First-principles data

MgCoMn<sub>2</sub>B (No. 123) by r²SCAN => volume 13.1 Å³/atom
Ni8Zn (I4/mmm), +1% uniaxial strain along [110] by GGA-PBEsol => volume 10.6 Å³/atom
Hg<sub>3</sub>S<sub>2</sub>Se (No. 186), 2 GPa by GGA-PBEsol => volume 25.9 Å³/atom
Bi<sub>2</sub>Se<sub>3</sub> (No. 56) by r²SCAN => volume 32.9 Å³/atom; vs observed: Bi2Se3 (R-3m): volume = 28.38 Å³/atom (diffraction)
La2InTe (R-3m), C2/m order by MACE-MPA-0 (machine-learned potential) => volume 34.9 Å³/atom
AgCuZnSnSe4 (P1) by r²SCAN => volume 24.7 Å³/atom
Y<sub>4</sub>Ag<sub>2</sub>ZnGa (No. 166) by GGA-PBEsol => volume 22.6 Å³/atom
ordered Zr<sub>0.25</sub>Ti<sub>0.75</sub>S<sub>2</sub> (No. 12) by rVV10 => volume 21.1 Å³/atom
SeBr3 (Cm), at 1 GPa by PET-OMat-S+D3(BJ) (machine-learned potential) => volume 29.1 Å³/atom
AgHBr<sub>2</sub> (No. 140) by LDA => volume 18.6 Å³/atom
Ni by LDA => volume 10.0 Å³/atom; vs observed: volume = 10.94 Å³/atom (293 K, diffraction)
Cr2TiW2N5 (P3m1), P3m1 order with 10% unlike pairs by PET-OMat-S (machine-learned potential) => volume 9.5 Å³/atom